| crystal | symmetry | system | functional | remark | magnetization M [Bohr magnetons per atom] | measured |
|---|---|---|---|---|---|---|
| EuFe2P2 | I4/mmm | - | DFT (r2SCAN) | doubtful: it relaxed to a cell whose proportions differ from the given one's by over 8% | 2.44 | saturation moment per atom 1.34 μB (ThCr2Si2-type, powder, 2 K, magnetization vs field) |
| Rb2NaCrF6 | Fm-3m | (110) surface, 5.9 Å film | r2SCAN+rVV10 | - | 0.30 | - |
| Cs₂IrClBr₅ (100) | I4mm | film 14.7 angstroms in thickness | hybrid DFT (HSE06) | - | 0.11 | - |
| Fe₂Co₃Ge (101̄0) | P3̄m1 | film 6.9 angstroms in thickness | DFT (r2SCAN) | - | 1.82 | - |
| Mg₂FeGa₃ (110) | Cmcm | film 9.0 angstroms in thickness | DFT (r2SCAN) | - | 0.36 | - |
| Mg₂Co₃Ga (101̄0) | P6₃/mmc | film 8.4 angstroms in thickness | DFT (PBEsol) | - | 0.58 | - |
| TiMn₂O₆ | P3̄1m | - | PBEsol+SOC | not the ground state | 0.67 | - |
| NbMoCo₄ (101̄0) | P3̄m1 | film 8.1 angstroms in thickness | HSEsol | doubtful | 1.16 | - |
| CaCoNiGe₂ (100) | I4̄m2 | film 7.9 angstroms in thickness | MVS | - | 0.23 | - |
| KCrSeTe (112̄0) | R3m | film 3.9 angstroms in thickness | DFT (r2SCAN) | - | 0.75 | - |
| Ni₃Cu (010) | C2/m | film 7.4 angstroms in thickness | DFT (r2SCAN) | - | 0.49 | - |
| RhNi4 | I4/mmm | (110) surface, 7.2 Å film | optPBE-vdW | - | 0.69 | - |
| LaCrS₃ | Pnma | - | PBEsol+U | - | 0.60 | - |
| dicobalt germanide | - | (100) film, ~7 Å thick, outermost Co replaced by Ir | hybrid DFT (HSE06) | - | 0.95 | - |
| CoC4N2H8O4 | C2/m | sheet, 2 layers | HISS | - | 0.16 | - |
| BaSrCuSi₂O₇ | P2₁ | - | DFT (PBEsol) | - | 0.08 | - |